Computed values

| formula | symmetry | theory | volume per atom [Å^3/atom] | experiment |
|---|---|---|---|---|
| D019 MoRh3 | P63/mmc | PBE | 14.3 | volume 14.02 Å³/atom (diffraction) |
| GeO6Si2 | #21 | PBEsol | 14.6 | - |
| C2GaMgSc | #115 | PBEsol | 14.4 | - |
| FeNi3 | #59 | PBE | 11.1 | FeNi3 (Pm-3m): volume 11.14 Å³/atom (diffraction) |
| HfTiC | R3m | PBEsol | 14.4 | - |
| ordered Ge0.75Si0.25 | #186 | PBE | 22.9 | - |
| ordered CoGe0.5Si0.5 | #4 | PBEsol | 11.3 | - |
| hexagonal-diamond Ge | P63/mmc | PBE | 23.9 | Ge (Fd-3m): volume 22.63 Å³/atom (diffraction) |